We ran r²SCAN+rVV10//rev-vdW-DF2 on β-silicon carbide (remark: not checked against measurements) and found that its ΔE_f is -0.32 eV/atom. When SiC (F-43m) is measured, the formation enthalpy is -62.7 kJ/mol (3C, 298 K).
When Ti₃P in P4₂/n is calculated with RPBE//rev-vdW-DF2 (remark: not checked against measurements), the ΔE_f (from solid Ti and black phosphorus) is -0.85 eV/atom.
We ran rev-vdW-DF2 on A15 V₃Al (remark: has imaginary modes) and found that its ΔE_f is -0.12 eV/atom.
When vanadium(III) chloride (VCl₃) in R3̄ is calculated with rev-vdW-DF2 (remark: not checked against measurements; has imaginary modes; open d shells are described poorly without a U), the ΔE_f is -1.42 eV/atom. Experimentally, it has a formation enthalpy of -581 kJ/mol (298 K).
We ran RPBE//rev-vdW-DF2 on WAl₁₂ in Im3̄ and found that its ΔE_f is -0.07 eV/atom.
We ran r²SCAN+rVV10//rev-vdW-DF2 on B2 RhZn (remark: not checked against measurements) and found that its ΔE_f is -0.43 eV/atom.
When orthorhombic platinum hexafluoride in Pnma is calculated with RPBE//rev-vdW-DF2 (remark: not checked against measurements; open d shells are described poorly without a U), the ΔE_f is -1.05 eV/atom.
When Hf4Al3 in P6/mmm is calculated with optB88-vdW//rev-vdW-DF2, the ΔE_f is -0.39 eV/atom.
We ran RPBE on rescaled r²SCAN geometries on rhodium aluminide (RhAl) in Pm3̄m and found that its ΔE_f is -1.07 eV/atom. As measured, it has a formation enthalpy of -212.7 kJ/mol (powder, direct synthesis calorimetry).
When vanadium(II) chloride (VCl₂) in C2/m is calculated with r²SCAN+rVV10//rev-vdW-DF2 (remark: not checked against measurements; open d shells are described poorly without a U), the ΔE_f is -1.78 eV/atom. In the lab, VCl2 (P-3m1) shows a formation enthalpy of -452 kJ/mol (298 K).
We ran rev-vdW-DF2 on TiZn₁₆ in Cmcm (remark: not checked against measurements) and found that its ΔE_f is -0.06 eV/atom.
When CdCl2-type NiI2 in R-3m is calculated with RPBE//rev-vdW-DF2 (remark: not checked against measurements; open d shells are described poorly without a U), the ΔE_f (from solid Ni and I₂ gas) is -0.12 eV/atom.
When alpha-aluminum hydride is calculated with r²SCAN+rVV10//rev-vdW-DF2 (remark: not checked against measurements), the ΔE_f is -0.08 eV/atom. As measured, it has a formation enthalpy of -12 kJ/mol (hexagonal, 298.15 K).
When tantalum disilicide (TaSi₂) in P6₂22 is calculated with RPBE on rescaled r²SCAN geometries, the ΔE_f is -0.45 eV/atom. In the lab, it shows a formation enthalpy of -27.9 kcal/mol (298 K).
We ran rev-vdW-DF2 on Ta₃O₈ in Pmma (remark: not checked against measurements; open d shells are described poorly without a U) and found that its ΔE_f is -2.78 eV/atom.
When Hf₃Al₂ in P4₂/mnm is calculated with RPBE//rev-vdW-DF2, the ΔE_f is -0.33 eV/atom.
We ran RPBE on rescaled r²SCAN geometries on niobium carbide (NbC) in Fm3̄m and found that its ΔE_f is -0.61 eV/atom. Experimentally, it has a formation enthalpy of -140.45 kJ/mol (298 K).
When copper(II) bromide (CuBr₂) in C2/m is calculated with RPBE//rev-vdW-DF2 (remark: not checked against measurements; has imaginary modes; open d shells are described poorly without a U), the ΔE_f (from solid Cu and Br₂ gas) is -0.28 eV/atom.
When Nb₅N₆ in P6₃/mcm is calculated with r²SCAN+rVV10//rev-vdW-DF2 (remark: not checked against measurements), the ΔE_f is -1.35 eV/atom.
When hafnium dodecaboride (HfB₁₂) in Fm3̄m is calculated with optB88-vdW//rev-vdW-DF2 (remark: not checked against measurements), the ΔE_f is -0.20 eV/atom.
We ran r²SCAN+rVV10//rev-vdW-DF2 on Ir₂Si in Pnma and found that its ΔE_f is -0.49 eV/atom.
When vanadium pentachloride (VCl₅) in P1̄ is calculated with rev-vdW-DF2 (remark: not checked against measurements; has imaginary modes), the ΔE_f is -1.17 eV/atom.
We ran rev-vdW-DF2 on WB4 in P63/mmc (remark: not checked against measurements) and found that its ΔE_f is -0.24 eV/atom.
When B1 vanadium carbide is calculated with rev-vdW-DF2 (remark: not checked against measurements), the ΔE_f is -0.52 eV/atom. As measured, it has a formation enthalpy of -100.83 kJ/mol (298 K).